DFT results

1. orthorhombic perovskite CaVO₃: r2SCAN+U bulk modulus 186 GPa
2. Cu₄HfSe₄ [I-42m]: r²SCAN bulk modulus 66 GPa
3. cubic spinel CdIn₂O₄: r²SCAN bulk modulus 147 GPa
4. zinc-blende MnN [F-43m]: GGA-PBEsol bulk modulus 296 GPa [measured: MnN (I4/mmm): bulk modulus = 173 GPa (powder, X-ray diffraction in a diamond anvil cell)]
5. Co₃Al₂B₂ [Cmmm]: r²SCAN bulk modulus 206 GPa
6. beta-HfB₂O₅: r²SCAN bulk modulus 240 GPa [measured: bulk modulus = 223 GPa (single crystal, synchrotron single-crystal X-ray diffraction in a diamond anvil cell)]
7. HfTi₂N₂ [R-3m]: r²SCAN bulk modulus 219 GPa
8. Pr₃BiTe₂ [Cmmm]: r2SCAN+rVV10 bulk modulus 61 GPa
9. KAlH₂ [Cmcm]: r²SCAN bulk modulus 20 GPa
10. Co₂GaGe [Fm-3m]: r²SCAN bulk modulus 183 GPa
11. Mn₂FeTaO₆ [R3]: r2SCAN+U bulk modulus 168 GPa
12. CsK(BH₄)₂ [R-3m]: r²SCAN bulk modulus 14 GPa
13. MgZrO₃ [R-3]: r²SCAN bulk modulus 156 GPa
14. La2ZrO5 [Pnma]: r²SCAN bulk modulus 120 GPa
15. TaNi₄Al₃ [R-3m]: r²SCAN bulk modulus 188 GPa
16. Rh₃Se₈ [R-3]: r²SCAN bulk modulus 88 GPa